First-principles data

Crystal, Symmetry, System, Method, Remark, Result, experimental value
rutile GeO2, P42/mnm, "+2.4% biaxial strain in the (001) plane, other dimensions held", DFT (PBEsol), without LO-TO splitting, highest-frequency Γ mode without LO–TO splitting 761 cm^-1, "unstrained GeO2 (rutile-type, P42/mnm): highest zone-centre phonon = 873 cm⁻¹ (300 K, micro-Raman spectroscopy)"
AlAs3GaIn2P, Cm, biaxially strained by -1.2% in the (001) plane, PBE0@PBE, -, calculated band gap 1.91 eV, -
GeNi3O4, Cm, "uniaxial [001] strain of +2%, laterally clamped", rev-vdW-DF2, -, net spin moment 0.56 μ_B/atom, -
ordered Cd0.5Hg0.5S, R3m, -, revPBE+D3, -, E_form -0.51 eV/atom, -
N5Nb2TaZr2, R3m, -, PET-MAD-S 1.6 (machine-learned potential), -, Hill shear modulus 105.5 GPa; VRH Young's modulus 274.8 GPa; C11 357.8 GPa; C12 150.5 GPa; C13 182.0 GPa; C33 342.0 GPa, -
Ga2SeS, P-6m2, P-6m2 order with 0% unlike pairs, PBE+D3(BJ), -, energy difference ΔE with respect to the P-6m2 arrangement having 33% dissimilar-atom pairs 0.139 meV atom⁻¹, -
AlN3Ti2V2, P63mc, at p = 8 GPa, GFN1-xTB (tight binding), -, cell volume per atom 9.0 Å³ per atom, -
ordered In0.5Ga1.5O3, Cm, "under biaxial strain of +1% in the (010) plane, other dimensions fixed", GFN1-xTB (tight binding), -, energy relative to the unstrained structure 1.425 meV atom⁻¹; average in-plane stress (σ_xx + σ_yy)/2 (tensile > 0) 1.766 GPa, -
PtCu2Al3, Fmm2, at 1.5 GPa, PET-OMat-S (machine-learned potential), -, cell volume per atom 14.2 Å³ per atom, -
Mo2Ru3, P-3m1, -, DFT (PBE), -, density of states within about 0.2 eV of the Fermi energy 1.008 states/eV per atom, -
HfN2W, P-6m2, -, DFT (PBEsol), -, B_0 322 GPa, -
InScN2, P4/mmm, -, WC, without LO-TO splitting, highest-frequency Γ mode without LO–TO splitting 508 cm^-1, -
HfSnSi2O8, P3, at 4 GPa, DFT (r2SCAN), -, cell length a 5.083 Å; length of lattice vector c 9.703 Å; D_calc 3.682 g cm⁻³; mean nearest-neighbour (NN) spacing 1.731 Å; average distance from the Hf site to its 4 nearest neighbors 1.920 Å, -
FeMnNi2, Pmmm, -3.6% [001] uniaxial strain, DFT (PBEsol), -, density of states within about 0.2 eV of the Fermi energy 1.097 states/eV per atom; spin polarization near E_F -9.10 %; maximum atom-resolved spin moment 3.058 μ_B, -
AlGa2, I4/mmm, -, DFT (PBE), doubtful, mean magnitude of the group velocity on the Fermi surface 12.75 10⁵ m/s, -
O6RuSr2Ti, P4/mmm, biaxially strained by -0.8% in the (001) plane, DFT-LDA, doubtful, net spin moment 0.03 μ_B/atom, -
Al4CuPd, P4/mmm, -, DFT (PBE), -, E_form -0.26 eV/atom, -
Cu2Cd2N, P4/mmm, -, DFT (PBE), -, E_form 0.38 eV/atom, -
spinel Ge2N4Si, -, -, DFT (r2SCAN), doubtful: it includes the strain energy of another functional's geometry, energy relative to the Imma phase (form 1) 77.42 meV atom⁻¹, -
AgMnO2, P63/mmc, -, DFT (PBEsol), "not the ground state; doubtful: the run may have ended in a false, metastable or unconverged electronic or spin state", density of states at the Fermi energy 0.739 states/eV per atom; spin polarization near E_F 47.95 %; maximum atom-resolved spin moment 3.539 μ_B, -
GaN3ScY, Pm, using the YScAlN3 cell parameters, DFT (r2SCAN), -, hole effective mass (harmonic mean over directions) 0.598 m0, -
Sc2InGaN4, Cmmm, -, r2SCAN0, -, calculated direct band gap 2.576 eV, -
O7P2Si, P63/m, P63/m symmetry prior to optimization, DFT (PBEsol), -, E_form -2.44 eV/atom, -
FeMn2Pd9, P4/mmm, -, SevenNet-0 (machine-learned potential), -, E_form -0.16 eV/atom, -